First-principles data

Formula; Space group; Theory; Remark; Result; measured
vanadium(III) fluoride; Fd-3m; r2SCAN+U; -; "largest atomic moment 1.54 μB; magnetisation 0.33 T; lead of parallel spins over the best other order 8 meV per magnetic atom"; -
CaV2O4; P21/c; r2SCAN+U; -; "largest atomic moment 1.50 μB; magnetisation 0.00 T; lead of parallel spins over the best other order -27 meV per magnetic atom"; ordered moment 1.3 μB (low-temperature monoclinic distorted CaFe2O4 type, single crystal, for V, 4.2 K, zero-field 51V NMR)
SrNi2F6; R32; r2SCAN; -; "largest atomic moment 1.68 μB; magnetisation 0.00 T; lead of parallel spins over the best other order -102.9 meV per magnetic atom"; -
K2OsO4; P-62m; HSE06; -; "largest atomic moment 0.72 μB; magnetisation 0.00 T"; -
Na3Mn2AuO6; P-1; r2SCAN+U+rVV10; -; "largest atomic moment 3.29 μB; magnetisation 0.00 T; lead of parallel spins over the best other order -27.8 meV per magnetic atom"; -
NaCrF3 perovskite; -; r2SCAN; -; "largest atomic moment 3.08 μB; magnetisation 0.00 T; lead of parallel spins over the best other order -1 meV per magnetic atom"; -
Mn5FeO8; I-4m2; r2SCAN; -; "largest atomic moment 3.87 μB; magnetisation 0.53 T; size of the spin polarisation at Fermi level 100 %; lead of parallel spins over the best other order -122 meV per magnetic atom"; -
Cs2PbVI6; P21/c; PBE; -; "largest atomic moment 2.64 μB; magnetisation 0.08 T; lead of parallel spins over the best other order 0.5 meV per magnetic atom"; -
CaCu5-type ThNi5; -; r2SCAN; -; "largest atomic moment 0.40 μB; magnetisation 0.19 T; size of the spin polarisation at Fermi level 49 %; lead of parallel spins over the best other order 16 meV per magnetic atom"; -
Na2MnSe2; Ibam; r2SCAN+rVV10; -; "largest atomic moment 4.08 μB; magnetisation 0.00 T; lead of parallel spins over the best other order -243 meV per magnetic atom"; -
AgMnPdF5; Pm; r2SCAN+U; -; "largest atomic moment 4.20 μB; magnetisation 0.00 T; lead of parallel spins over the best other order -103 meV per magnetic atom"; -
LiMnCl3; R3c; r2SCAN; -; "largest atomic moment 4.41 μB; magnetisation 0.00 T; lead of parallel spins over the best other order -45 meV per magnetic atom"; -
Ba2EuO3; Cmcm; r2SCAN+rVV10; the magnetic order is undecided; "largest atomic moment 6.61 μB; magnetisation 0.73 T; size of the spin polarisation at Fermi level 99 %; lead of parallel spins over the best other order 3 meV per magnetic atom"; -
Fe2CrO4; Imma; r2SCAN+U; -; "largest atomic moment 3.72 μB; magnetisation 0.31 T; lead of parallel spins over the best other order -144 meV per magnetic atom"; Fe2CrO4 (spinel, Fd-3m): saturation moment per atom 0.292 μB (10 K)
K2Ni3O2(AsO4)2; R-3m; r2SCAN+U; the magnetic order is undecided; "largest atomic moment 1.40 μB; magnetisation 0.08 T; size of the spin polarisation at Fermi level 59 %; lead of parallel spins over the best other order -4 meV per magnetic atom"; -
TiCoBe4; Cmmm; r2SCAN; -; "largest atomic moment 1.09 μB; magnetisation 0.00 T; size of the spin polarisation at Fermi level 0.0 %; lead of parallel spins over the best other order -1 meV per magnetic atom"; -
LiMnVO5; P-1; r2SCAN+U; -; "largest atomic moment 2.48 μB; magnetisation 0.00 T; lead of parallel spins over the best other order -32 meV per magnetic atom"; -
MnVF4; Cmmm; r2SCAN; -; "largest atomic moment 4.23 μB; magnetisation 0.31 T; lead of parallel spins over the best other order -17 meV per magnetic atom"; -
MnRh2Al4; R-3m; r2SCAN; -; "largest atomic moment 3.47 μB; magnetisation 0.00 T; size of the spin polarisation at Fermi level 0.0 %; lead of parallel spins over the best other order -12 meV per magnetic atom"; -
CaGdRuH6; F-43m; r2SCAN; -; "largest atomic moment 6.96 μB; magnetisation 0.92 T; size of the spin polarisation at Fermi level 1 %; lead of parallel spins over the best other order 9 meV per magnetic atom"; -
pyrochlore Mn2In2O7; -; r2SCAN; -; "largest atomic moment 2.55 μB; magnetisation 0.61 T"; -
TlVCl3; P63/mmc; r2SCAN+U; -; "largest atomic moment 2.44 μB; magnetisation 0.00 T; lead of parallel spins over the best other order -112.8 meV per magnetic atom"; -
NiFeF6; Fm-3m; r2SCAN+U; -; "largest atomic moment 3.86 μB; magnetisation 0.64 T; size of the spin polarisation at Fermi level 100 %; lead of parallel spins over the best other order 5 meV per magnetic atom"; -
Ca4MnO5; P2/m; r2SCAN+U; -; "largest atomic moment 3.98 μB; magnetisation 0.00 T; lead of parallel spins over the best other order -78.1 meV per magnetic atom"; -
potassium dithioferrate; C2/c; r2SCAN+rVV10; -; "largest atomic moment 3.21 μB; magnetisation 0.00 T; lead of parallel spins over the best other order -547 meV per magnetic atom"; ordered moment 2.43 μB (for Fe, moment 13 deg from chain axis)
copper(II) fluoride; Pbcn; r2SCAN+D4; -; "largest atomic moment 0.74 μB; magnetisation 0.00 T; lead of parallel spins over the best other order -26 meV per magnetic atom"; CuF2 (P21/c): ordered moment 0.75 μB (for Cu, at 1.9 K, by neutron diffraction, on a powder)
MnVO4; Pnc2; r2SCAN; -; "largest atomic moment 3.03 μB; magnetisation 0.81 T; size of the spin polarisation at Fermi level 100 %; lead of parallel spins over the best other order 34 meV per magnetic atom"; -
BeFeGaO4; P21/m; r2SCAN+U; -; "largest atomic moment 3.74 μB; magnetisation 0.00 T; lead of parallel spins over the best other order -151 meV per magnetic atom"; -
iron(II) oxide; P-1; r2SCAN; -; "largest atomic moment 3.43 μB; magnetisation 0.00 T; size of the spin polarisation at Fermi level 0.0 %; lead of parallel spins over the best other order -8 meV per magnetic atom"; FeO (Fm-3m): ordered moment 4.03 μB (for Fe, for the composition Fe₀.₉₉O, at 8 K, by neutron diffraction, on a powder)
yttrium orthoferrite; P63/mmc; r2SCAN+rVV10; -; "largest atomic moment 3.70 μB; magnetisation 0.00 T; lead of parallel spins over the best other order -227 meV per magnetic atom"; YFeO3 (orthoferrite, Pnma): saturation magnetisation 0.0106 T (weak net moment of canted antiferromagnet)
Mn3In2O8; C2/m; r2SCAN+U; -; "largest atomic moment 3.33 μB; magnetisation 0.00 T; lead of parallel spins over the best other order -12 meV per magnetic atom"; -
CsCu3CdF12; R-3m; r2SCAN; -; "largest atomic moment 1.18 μB; magnetisation 0.00 T; lead of parallel spins over the best other order -112 meV per magnetic atom"; -